{"formula": "CuNi₂PdSc₄", "sg": "R-3m, rhombohedral", "case": "Cd on the Pd site, 1 of 4 replaced", "xc": "AM05", "remark": "doubtful: it includes the strain energy of another functional's geometry", "substitution energy [eV]": 1.54}
{"formula": "Tl₂MgSiTe₄", "sg": "I-42m, tetragonal", "case": "(100)-oriented surface, 8.3 Å slab", "xc": "r2SCAN+SOC", "calculated energy gap [eV]": 0.93}
{"formula": "AgAl", "sg": "P4/nmm", "case": "(100) surface, 7.1 Å film", "xc": "r2SCAN+D3(BJ)+SOC", "remark": "doubtful: it includes the strain energy of another functional's geometry", "surface energy σ [J/m²]": 1.35}
{"formula": "CuSr₂O₂ClBr", "sg": "I4mm, tetragonal", "xc": "HSE06", "remark": "doubtful: it includes the strain energy of another functional's geometry", "ΔEf [eV/atom]": -2.07}
{"formula": "barium metatantalate", "sg": "P-31m, trigonal", "xc": "PBEsol", "V/N [Å³ per atom]": 15.4}
{"formula": "Zr2Ni4InGa", "sg": "P-3m1", "xc": "MACE-MPA-0 (machine-learned potential)", "Voigt–Reuss–Hill shear modulus [GPa]": 62.74, "Young's modulus (Voigt–Reuss–Hill average) [GPa]": 164.8, "C11 [GPa]": 233.6, "C12 [GPa]": 113.1, "C13 [GPa]": 97.37, "C33 [GPa]": 240.3}
{"formula": "hafnium titanate", "sg": "Pnc2, orthorhombic", "case": "neutral missing Hf atom, 24-atom supercell", "xc": "r2SCAN+SOC", "total spin magnetic moment of the cell [μ_B]": 3.999, "largest local spin magnetic moment μ_spin [μ_B]": 0.644, "magnitude of the largest atomic orbital magnetic moment [μ_B]": 0.003}
{"formula": "Ni₃SrGe₂", "sg": "P6₃/mmc, hexagonal", "case": "(10-10)-oriented surface, 6.9 Å slab", "xc": "PBEsol", "work function [eV]": 4.20}
{"formula": "4H-zinc monosulfide", "sg": "P6₃mc, hexagonal", "case": "B on the Zn site (site 2 of 2), 1 of 16 replaced", "xc": "r2SCAN+rVV10", "remark": "doubtful: the moment doesn't fit the electron count, so bands are partly filled on this k-mesh", "total spin magnetic moment of the cell [μ_B]": 0.667, "largest local spin magnetic moment μ_spin [μ_B]": 0.135}
{"formula": "BiHgRbBr₆", "sg": "P312, trigonal", "case": "(11-20)-oriented surface, 11.0 Å slab", "xc": "HSEsol", "valence band maximum below the vacuum level [eV]": 7.36}
{"formula": "Nb4AsP3", "sg": "Pc", "case": "neutral P-on-As antisite, 32-atom cell", "xc": "r2SCAN", "remark": "doubtful", "calculated energy separation between the highest filled and lowest empty states [eV]": 0.172}
{"formula": "Sr₆SeTe₅", "sg": "C2/m, monoclinic", "case": "Bi on the Te site (site 1 of 3), 1 of 15 replaced", "xc": "PBEsol", "substitution energy [eV]": 2.72}
{"formula": "InSnBi", "sg": "F-43m", "case": "Tl substituting for In, 1 in 8", "xc": "PBEsol", "substitution energy [eV]": -0.11}
{"formula": "CuPbF₄", "sg": "C2/m, monoclinic", "xc": "SevenNet-l3i5 (machine-learned potential)", "remark": "without LO-TO splitting", "ω_max(Γ) [1/cm]": 427}
{"formula": "Tl₂CaBr₄", "sg": "C2/m, monoclinic", "case": "(100)-oriented surface, 12.2 Å slab", "xc": "r2SCAN+SOC", "remark": "doubtful: it includes the strain energy of another functional's geometry", "surface energy σ [J/m²]": 0.08}
{"formula": "V₂MnBaLi₂O₈", "sg": "P-3, trigonal", "xc": "LDA", "largest local spin magnetic moment μ_spin [μ_B]": 4.285}
{"formula": "Pb4Cd3S5Te2", "sg": "P1", "case": "neutral S vacancy (site 4 of 5), 28-atom cell", "xc": "HSE06", "calculated widest gap in the density of states around EF [eV]": 1.037, "calculated energy separation between the highest filled and lowest empty states [eV]": 1.037}
{"formula": "MnAgIn2Se4", "sg": "I-42m", "case": "P substituting for Se, 1 in 16", "xc": "HSE06", "total spin magnetic moment of the cell [μ_B]": 19.17, "largest local spin magnetic moment μ_spin [μ_B]": 4.463}
{"formula": "CaIrO3", "sg": "Cmcm", "case": "Sb substituting for Ir, 1 in 6", "xc": "r2SCAN", "electronic density of states near the Fermi level (within about 0.4 eV) [states/eV per atom]": 0.416}
{"formula": "Sr5Au4Ge", "sg": "P4/mmm", "case": "(110) surface, 10.6 Å film", "xc": "HSE06", "electronic density of states near the Fermi level (within about 0.2 eV) [states/eV per atom]": 0.478}
{"formula": "ZrMg₂O₄", "sg": "Fd-3m, cubic", "xc": "r2SCAN", "lattice parameter a [Å]": 8.634}
{"formula": "alpha-ferrous molybdate", "case": "neutral missing O atom (site 4 of 5), 24-atom supercell", "xc": "r2SCAN", "remark": "doubtful", "spin polarization near the Fermi level [%]": -98.21, "total spin magnetic moment of the cell [μ_B]": 14, "largest local spin magnetic moment μ_spin [μ_B]": 3.610}
{"formula": "RuTi₂Si₂", "case": "(100) thin film, ~9 Å thick, indexed on the ordered crystal's axes, outermost Ti replaced by Hf", "xc": "HISS", "work function [eV]": 4.10}
{"formula": "In2GaAlAs4", "sg": "R3m", "case": "Ge substituting for Al, 1 in 4", "xc": "PBEsol", "substitution energy [eV]": 1.25}
{"formula": "Al₂Ta₂Ti₃C₃", "sg": "R-3m, rhombohedral", "xc": "r2SCAN", "electronic density of states near the Fermi level (within about 0.4 eV) [states/eV per atom]": 0.294}
{"formula": "Mo₃WS₄Se₄", "sg": "P-6m2, hexagonal", "case": "neutral S antisite on the Se site (next to 3 Mo), 36-atom supercell", "xc": "DD-PBE0", "calculated widest gap in the density of states around EF [eV]": 1.055, "calculated energy separation between the highest filled and lowest empty states [eV]": 1.055}
{"formula": "chalcopyrite magnesium germanium diphosphide", "case": "Au on the Ge site, 1 of 8 replaced", "xc": "MACE-MPA-0+D3(BJ) (machine-learned potential)", "substitution energy [eV]": 1.24}
{"formula": "Al₂NiCoIr₂Zr₂", "sg": "P-4m2, tetragonal", "case": "Ag on the Ni site, 1 of 4 replaced", "xc": "r2SCAN", "lattice parameter a [Å]": 4.423, "lattice parameter c [Å]": 6.278, "average nearest-neighbor distance at the 8-coordinate dopant site [Å]": 2.770, "volume change per atom [%]": 1.480}
{"formula": "Hf3Mn2Pd", "sg": "P4/mmm", "xc": "r2SCAN-L", "calculated energy gap [eV]": 0.00}
{"formula": "KCaAs", "sg": "P4/nmm", "xc": "r2SCAN+D3(BJ)", "remark": "doubtful: it includes the strain energy of another functional's geometry", "ΔEf [eV/atom]": -1.04}
{"formula": "Bi₂Se₂Te", "sg": "R3m, rhombohedral", "case": "2D sheet, layer count 3", "xc": "GW (G0W0 from PBEsol)", "calculated Eg (direct) [eV]": 0.383, "measured": "bulk Bi2Se2Te (alloy, R-3m): band gap = 0.25 eV (ARPES at 10-80 K)"}
{"formula": "GaRuSr₄O₈", "sg": "Cmmm, orthorhombic", "case": "neutral missing Sr atom (site 1 of 2), 28-atom supercell", "xc": "HSE06", "remark": "not the ground state", "calculated widest gap in the density of states around EF [eV]": 1.447, "calculated energy separation between the highest filled and lowest empty states [eV]": 0.625, "total spin magnetic moment of the cell [μ_B]": 4, "largest local spin magnetic moment μ_spin [μ_B]": 1.192}